DFT results

Cd2Zn3S3Se2 in R3m; Stillinger-Weber (force field); mean atomic volume: 23.0 Å3/atom
Cd2OTe in I-42d, -0.75% biaxial strain in the (100) plane; PET-OMAD-S (machine-learned potential); mean atomic volume: 23.3 Å3/atom
Ba4Ge3O10 in I4/mmm; GGA-PBEsol; mean atomic volume: 13.0 Å3/atom
CH3Cl in Cmc21, at 1.5 GPa; PET-OMAD-S+D3(BJ) (machine-learned potential); mean atomic volume: 9.6 Å3/atom
ScHf2Fe9 in R-3m, +3% biaxial strain in the (0001) plane; PET-OMat-S (machine-learned potential); mean atomic volume: 14.1 Å3/atom
CsHfI3 in P63/mmc; GGA-PBEsol; mean atomic volume: 37.4 Å3/atom
C2Cl4N3P in Cmcm, at 8 GPa; r2SCAN+D3(BJ); mean atomic volume: 15.1 Å3/atom
CdS in P3m1; r²SCAN; mean atomic volume: 25.5 Å3/atom; vs experimental value: CdS (F-43m): volume 24.81 Å³/atom (diffraction)
C8H16N2O8S2 in P-1, -1% uniaxial strain along [001]; rVV10; mean atomic volume: 9.0 Å3/atom; vs experimental value: unstrained C8H16N2O8S2 (P-1): volume 9.32 Å³/atom (295 K, diffraction)
LaAg3O4 in Pm-3n; GGA-PBEsol; mean atomic volume: 14.0 Å3/atom
Zr4HfAlN6 in C2/m; PET-OMat-S (machine-learned potential); mean atomic volume: 13.0 Å3/atom
C15 NbCr2 in Fd-3m; r²SCAN; mean atomic volume: 13.7 Å3/atom; vs experimental value: volume 14.13 Å³/atom (diffraction)
CaPt3B in P4mm; AM05; mean atomic volume: 15.4 Å3/atom
TiPd3Au2 in Cmmm; r²SCAN; mean atomic volume: 15.7 Å3/atom
BiAsSe2Te in R-3m; PET-OMat-S+D3(BJ) (machine-learned potential); mean atomic volume: 27.1 Å3/atom
Co3AgCu2Au2 in R3m; EAM (force field); mean atomic volume: 13.4 Å3/atom
AuZn5 in P-62m; r²SCAN; mean atomic volume: 14.5 Å3/atom
Ba3Sr3Pb2SbGe3 in C2, -2% biaxial strain in the (010) plane; r²SCAN; mean atomic volume: 33.9 Å3/atom
IrCoAl2 in P4/mmm; MS1; mean atomic volume: 12.4 Å3/atom
Ru6AlSi in P4/mmm; GGA-PBEsol; mean atomic volume: 13.4 Å3/atom
M-type LuTaO4 in C2/c; GGA-PBEsol; mean atomic volume: 11.8 Å3/atom; vs experimental value: LuTaO4 (P2/c): volume 11.92 Å³/atom (diffraction)
Bi3SbSe2Te4 in Pm; rev-vdW-DF2; mean atomic volume: 32.4 Å3/atom
Fe6NiPtN2 in P4/mmm, P4/mmm order with 67% unlike pairs; SevenNet-l3i5 (machine-learned potential); mean atomic volume: 11.1 Å3/atom
C4H6N6Se3 in C2/c; r2SCAN+D3(BJ); mean atomic volume: 12.5 Å3/atom
Hf3Pt2NiAl3 in P-62m, +1.6% uniaxial strain along [0001]; r²SCAN; mean atomic volume: 16.8 Å3/atom
Ti2WAl2 in C2/m; HSEsol; mean atomic volume: 15.6 Å3/atom
CdGa4O7 in C2/c; GGA-PBEsol; mean atomic volume: 13.3 Å3/atom
VRu3 in Pm-3m; OFR2; mean atomic volume: 13.4 Å3/atom
MnIrCoSn in F-43m; MS0; mean atomic volume: 14.4 Å3/atom
Cu4ZnHgSn2Se6Te2 in Cm, -1.5% uniaxial strain along [010]; optPBE-vdW; mean atomic volume: 26.5 Å3/atom
blue gold (AuIn2), +0.75% uniaxial strain along [111]; r²SCAN; mean atomic volume: 23.7 Å3/atom; vs experimental value: unstrained AuIn2 (Fm-3m): volume 22.91 Å³/atom (diffraction)
ReSTe in Cm; rVV10; mean atomic volume: 22.3 Å3/atom; vs experimental value: ReSTe (F-43m): volume 21.11 Å³/atom (296 K, diffraction)